Calculated properties

| Formula | Space group | Case | Method | Remark | Result | experiment |
|---|---|---|---|---|---|---|
| cesium silver bismuth chloride double perovskite | Fm-3m | -2.4% biaxial strain parallel to (001) | DFT-r2SCAN | without LO-TO splitting | highest optical phonon frequency at Γ 294 1/cm | unstrained Cs2AgBiCl6 (Fm-3m): highest zone-centre phonon 282 cm⁻¹ (powder, Raman) |
| BaAgAu2Zn | I-4m2 | - | DFT-HSE06 | - | lowest zone-centre optic mode frequency (negative when imaginary) 45.04 1/cm | - |
| tetragonal copper mercury indium selenide (CuHg<sub>2</sub>InSe<sub>4</sub>) | I-4 | +1% biaxial strain parallel to (001) | BEEF-vdW | without LO-TO splitting | highest optical phonon frequency at Γ 188 1/cm | - |
| triclinic Mg1 Pb1 S1 Se1 | P1 | - | DFT-PBEsol | doubtful: it relaxed to a cell whose proportions differ from the given one's by over 8% | shear sound speed (polycrystalline) 1.493 km/s; Θ<sub>D</sub> (elastic) 169.8 K | - |
| monoclinic Au2 Cd1 Ge1 S3 Se1 | Cm | - | DFT-r2SCAN | - | hole conductivity effective mass (directional harmonic mean) 0.454 mₑ | - |
| orthorhombic C1 N3 V4 | Pmm2 | at the lattice parameters of Ta<sub>4</sub>CN<sub>3</sub> | DFT-PBEsol | - | density of states within about 0.2 eV of the Fermi energy 0.786 states/eV per atom | - |
| tetragonal Ca-Ir-Al compound CaIrAl<sub>3</sub> | I4mm | - | DFT-HSE06 | - | density of states within about 0.2 eV of the Fermi energy 0.444 states/eV per atom | - |
| cubic Ca1 F6 Ge1 | Fm-3m | at the lattice parameters of CaTiF<sub>6</sub> | PBE0-1/3 | - | calculated lowest direct bandgap 10.28 eV | - |
| YZnPO | R-3m | +2.25% shear strain between [1-100] and [11-20] | DFT-r2SCAN | - | calculated lowest direct bandgap 1.585 eV | - |
| w-boron nitride | - | - | rVV10 | - | heat of formation -1.2 eV/atom | formation enthalpy -262 kJ/mol, or -1.36 eV/atom (w-BN (wurtzitic), 298 K, derived from measured w-BN to h-BN transformation enthalpy, differential scanning calorimetry) |
| tetragonal calcium tin sulfide (CaSnS<sub>2</sub>) | P4/mmm | - | DFT-PBEsol | without LO-TO splitting | highest optical phonon frequency at Γ 229 1/cm | - |
| rhombohedral H1 Li1 S1 Zn1 | R-3m | - | DFT-r2SCAN | - | volume 15 Å³ per atom | - |
| PbSnSe2 | P4/mmm | +0.8% biaxial strain in the (001) plane | DFT-r2SCAN | - | a-axis lattice constant 4.352 Å; cell parameter along the c axis 6.090 Å; mass density 6.967 g/cm^3; mean NN distance 3.045 Å; shortest Pb–neighbor distance in the first coordination shell 3.045 Å; maximum first-shell bond length around lead 3.077 Å | - |
| Mg3Sc2O6 | R3m | - | DFT (LDA) | - | calculated VBM–CBM gap 2.4 eV | - |
| trigonal strontium manganese phosphide (SrMn<sub>2</sub>P<sub>2</sub>) | P-3m1 | at the lattice parameters of CaMn<sub>2</sub>P<sub>2</sub> | LDA+U | - | magnetic moment per atom 0.5 μB/atom | - |
| monoclinic calcium yttrium selenide (CaY<sub>4</sub>Se<sub>7</sub>) | Cm | - | DFT-PBEsol | - | volume 25 Å³ per atom | - |